Simulation summary

Within r2SCAN, SnSi<sub>2</sub>CGe<sub>2</sub> (space group P3m1) is found to have a volume per atom of 19.6 Å³/atom.

WMo<sub>2</sub>N<sub>3</sub> (space group P6<sub>3</sub>/mmc) (biaxial ε<sub>∥</sub> = -1.6%, (0001) plane) was studied in PBEsol, where its volume per atom equals 9.6 Å³/atom.

Within PET-OMat-S (machine-learned potential), NaMgGa<sub>2</sub>Ge<sub>2</sub> (space group P3m1) is found to have a volume per atom of 20.1 Å³/atom.

Within PBEsol, beta-cupric pyrophosphate (biaxial ε<sub>∥</sub> = +1%, (100) plane) (remark: not the ground state) is found to have a volume per atom of 11.2 Å³/atom. In experiments on unstrained Cu2P2O7 (C2/m), the volume is 10.91 Å³/atom (diffraction).

Y<sub>3</sub>V<sub>3</sub>Tl<sub>2</sub>C<sub>2</sub> (space group P-4m2) was studied in PET-OMat-S (machine-learned potential), where its volume per atom equals 18.9 Å³/atom.

ScCd<sub>2</sub>VO<sub>6</sub> (space group Cmc2<sub>1</sub>) was studied in PBE+U, where its volume per atom equals 13.7 Å³/atom.

Within PBEsol, TaVO<sub>5</sub> (space group P2/m) (at a pressure of 10 GPa) is found to have a volume per atom of 11.4 Å³/atom. As measured, TaVO5 (Pnma) at ambient pressure has a volume of 16.19 Å³/atom (diffraction).

Within PBEsol, BaAl<sub>2</sub>ZrO<sub>6</sub> (space group R32) is found to have a volume per atom of 10.8 Å³/atom.

Within BLYP, Li<sub>2</sub>YTe<sub>2</sub>F (space group Cmmm) is found to have a volume per atom of 28.4 Å³/atom.

molybdenum mononitride (space group P6<sub>3</sub>/mmc) (biaxial ε<sub>∥</sub> = -1%, (0001) plane) was studied in PBEsol, where its volume per atom equals 9.6 Å³/atom. Experimentally, unstrained MoN (P63mc) has a volume of 10.01 Å³/atom (diffraction).

Within PBE, half-Heusler lithium zinc phosphide (+1.5% [110] uniaxial strain) is found to have a volume per atom of 16.0 Å³/atom. Experimentally, unstrained LiZnP (F-43m) has a volume of 16.08 Å³/atom (diffraction).

SnSiGe<sub>2</sub> (space group R-3m) (biaxial ε<sub>∥</sub> = +0.75%, (0001) plane) was studied in MACE-MPA-0 (machine-learned potential), where its volume per atom equals 25.4 Å³/atom.

Within LDA, MoSSe (space group P-3m1) is found to have a volume per atom of 18.2 Å³/atom.

Within PBEsol, ScCu<sub>2</sub>GaO<sub>4</sub> (space group P312) is found to have a volume per atom of 11.7 Å³/atom.

PtPdAu<sub>2</sub> (space group P2/m) (-1.5% [100] uniaxial strain) was studied in EAM (force field), where its volume per atom equals 15.8 Å³/atom.

Within LDA, InBNSb (space group P3m1) is found to have a volume per atom of 16.8 Å³/atom.

Within GFN1-xTB (tight binding), Sn<sub>2</sub>Ge<sub>3</sub>Si<sub>3</sub> (space group P3m1) is found to have a volume per atom of 25.1 Å³/atom.

zinc-blende cadmium(II) sulfide (space group F-43m) was studied in r2SCAN+D4, where its volume per atom equals 25.1 Å³/atom. Measurements on it find a volume of 24.81 Å³/atom (diffraction).

Within MACE-MPA-0 (machine-learned potential), MoCo<sub>2</sub>B<sub>4</sub> (space group Immm) is found to have a volume per atom of 8.2 Å³/atom. Experiment gives MoCo2B4 (Immm) a volume of 8.34 Å³/atom (diffraction).

Within PET-OMat-S (machine-learned potential), lanthanum orthoferrite (space group P3m1) is found to have a volume per atom of 14.2 Å³/atom. In experiments on LaFeO3 (Pnma), the volume is 12.11 Å³/atom (diffraction).

Within PBE+D3(BJ), MoReS<sub>4</sub> (space group P-6m2) is found to have a volume per atom of 17.0 Å³/atom.

Zr<sub>3</sub>HfO<sub>8</sub> (space group P-4m2) was studied in PBEsol, where its volume per atom equals 11.0 Å³/atom.

elemental silver (space group Fm-3m) (+2.4% [110] uniaxial strain) was studied in PET-OMAD-S (machine-learned potential), where its volume per atom equals 16.7 Å³/atom. In the lab, unstrained Ag (Fm-3m) shows a volume of 17.06 Å³/atom (diffraction).

SrHoNi<sub>2</sub>O<sub>5</sub> (space group P4/mmm) was studied in PBE+U, where its volume per atom equals 12.3 Å³/atom.

Within PET-OMAD-S (machine-learned potential), GeSi<sub>3</sub>O<sub>8</sub> (space group P2/m) is found to have a volume per atom of 8.2 Å³/atom.

MoAl<sub>2</sub> (space group I4<sub>1</sub>/amd) (biaxial ε<sub>∥</sub> = +2%, (001) plane) was studied in PET-OMAD-S (machine-learned potential), where its volume per atom equals 15.1 Å³/atom.

Within PET-OMAD-S (machine-learned potential), TiVGa<sub>5</sub> (space group Pmc2<sub>1</sub>) (biaxial ε<sub>∥</sub> = +2%, (010) plane) is found to have a volume per atom of 15.9 Å³/atom.

lithium manganate (space group Imma) was studied in PBE+U, where its volume per atom equals 10.6 Å³/atom. In experiments on LiMn2O4 (Fd-3m), the volume is 10.01 Å³/atom (diffraction).

Within PET-OMAD-S (machine-learned potential), BaGa<sub>2</sub>As<sub>2</sub> (space group P2<sub>1</sub>/c) (biaxial ε<sub>∥</sub> = -3%, (010) plane) is found to have a volume per atom of 24.3 Å³/atom. In the lab, unstrained BaGa2As2 (P21/c) shows a volume of 25.62 Å³/atom (200 K, diffraction).

Within PET-MAD-S 1.6+D3(BJ) (machine-learned potential), ScAgF<sub>4</sub> (space group R-3m) is found to have a volume per atom of 12.8 Å³/atom.

Within r2SCAN, TeMoO<sub>6</sub> (space group P4mm) is found to have a volume per atom of 13.5 Å³/atom.

Cu<sub>6</sub>InBi (space group Pmm2) was studied in PET-MAD-S 1.6 (machine-learned potential), where its volume per atom equals 14.9 Å³/atom.